DFT results

| formula | symmetry | functional | calculated E_gap [eV] | measured |
|---|---|---|---|---|
| PbSnO3 | R32 | HSE06@PBE | 2.55 | PbSnO3 (Fd-3m): band gap 2.8 eV (powder, UV-vis diffuse reflectance) |